When CaMgGe2Si2 in R3m (-3% uniaxial strain along [1-100]) is calculated with r²SCAN, the near-Fermi-level density of states (DOS, window half-width ≈ 0.2 eV) is 0.160 states/eV per atom. We ran GGA-PBEsol on Sn2AuNi5 in No. 38 and found that its theoretical density is 11.26 g/cc, its mean distance to the closest neighbouring atom is 2.569 angstrom, its a-axis length is 4.307 angstrom, its cell parameter along the b axis is 5.475 angstrom, its c is 9.103 angstrom and its average Ni-site bond length (12 nearest neighbors) is 2.663 angstrom. We ran GGA-PBE on Ni5Co6Rh in No. 156 and found that its theoretical density is 9.205 g/cc, its mean distance to the closest neighbouring atom is 2.472 angstrom, its a-axis length is 2.531 angstrom, its c is 24.38 angstrom and its average Rh-site bond length (12 nearest neighbors) is 2.575 angstrom. When Ba3GeSe4 in No. 221 (at the lattice parameters of Ba3GeS4) is calculated with GGA-PBEsol, the mean distance to the closest neighbouring atom is 3.096 angstrom and the average Se-site bond length (6 nearest neighbors) is 3.096 angstrom. When NbZr3O8 in No. 123 (under 4.5 GPa pressure) is calculated with PET-MAD-S 1.6 (machine-learned potential), the cell volume per atom is 10.6 Å3/atom. We ran r²SCAN on GeSc2Se2Te2 in No. 119 and found that its directional harmonic mean hole mass ⟨1/mh*⟩⁻¹ is 0.408 m_e. In the lab, Mn3O4 (hausmannite, I41/amd) shows an ordered moment of 3.05 μB (for Mn, 29 K, octahedral B site). When Mn3O4 in Fdd2 is calculated with GGA-PBEsol, the largest atomic spin magnetic moment is 3.554 Bohr magnetons. When ZnO (P63mc) is measured, the volume is 11.90 Å³/atom (293 K, diffraction). We ran LDA on B1 ZnO and found that its cell volume per atom is 9.3 Å3/atom. We ran PBEsol+D3+SOC on a sheet of InSbTe3 (-1.5% biaxial strain in its plane) (remark: doubtful) and found that its ionization potential (IP) is 4.60 eV. We ran rev-vdW-DF2 on PbGaCa2 in No. 38 and found that its enthalpy of formation is -0.51 eV atom⁻¹. When Cu8Au2NiTb in No. 194 is calculated with GGA-PBE, the enthalpy of formation is -0.15 eV atom⁻¹. We ran PBE+D3(BJ) on InGaPSb in R3m (+1.5% biaxial strain in the (0001) plane) (remark: without LO-TO splitting) and found that its highest phonon wavenumber at q = 0 (without LO–TO splitting) is 324 cm⁻¹. In the lab, unstrained NaF (NaCl structure, Fm-3m) shows a band gap of 11.6 eV. When villiaumite (NaF) ((001) plane strained biaxially by +2%) is calculated with HSE06@PBE, the computed bandgap is 8.52 eV. As measured, unstrained Ba2MnMoO6 (Fm-3m) has a volume of 13.69 Å³/atom (diffraction). We ran MACE-MPA-0+D3(BJ) (machine-learned potential) on Ba2MnMoO6 in Fm-3m (+3% biaxial strain in the (001) plane) and found that its cell volume per atom is 14.6 Å3/atom. When LaLuO3 in P3m1 is calculated with PBE+D3(BJ) (remark: without LO-TO splitting), the highest phonon wavenumber at q = 0 (without LO–TO splitting) is 515 cm⁻¹. When CoPt2TiSi4 in No. 6 is calculated with GGA-PBE, the cell volume per atom is 14.7 Å3/atom. We ran r2SCAN+D3(BJ) on Bi2OSeCl2 in P-4m2 and found that its electron band mass is 0.29 m_e. We ran PET-OMat-S (machine-learned potential) on ordered InAs0.5Sb0.5 in No. 166 and found that its enthalpy of formation is 0.00 eV atom⁻¹. We ran GGA-PBEsol on Mg2SnTiO6 in P4/mmm (remark: doubtful) and found that its directional harmonic mean hole mass ⟨1/mh*⟩⁻¹ is 1.394 m_e. When GaBP2 in No. 160 is calculated with GGA-PBE, the electron band mass is 0.38 m_e. When ordered Mg0.5Zn0.5O in No. 156 is calculated with GGA-PBEsol, the cell volume per atom is 11.9 Å3/atom. When a two-dimensional structure of MoSeTe (strained +3% along both in-plane axes) is calculated with SevenNet-0 (machine-learned potential), the strain energy is 19.17 meV per atom and the average in-plane stress (tensile positive) is 2.825 N/m. When Au7Mo in No. 229 is calculated with MACE-MPA-0 (machine-learned potential), the enthalpy of formation is 0.28 eV atom⁻¹. In the lab, MoBaP2O8 (C2/m) shows a = 8.211, b = 5.276, c = 7.816 Å (diffraction structure refinement, on the paper's own axes). We ran GGA-PBEsol on yavapaiite-type MoBaP2O8 ((001) plane strained biaxially by +0.8%) and found that its a-axis length is 8.437 angstrom, its cell parameter along the b axis is 5.310 angstrom, its c is 7.672 angstrom, its theoretical density is 4.098 g/cc, its mean distance to the closest neighbouring atom is 1.679 angstrom and its min. O–1NN distance is 1.518 angstrom.